DFT results

Compound  Symmetry  measured  Functional  Lattice parameter a [angstrom]  Length of lattice vector b [angstrom]  Cell parameter along the c axis [angstrom]
YbCl₂  Pbca, #61  a = 6.7, b = 13.18, c = 6.96 Å (diffraction, on the paper's own axes)  vdW-DF2  6.847  13.407  7.064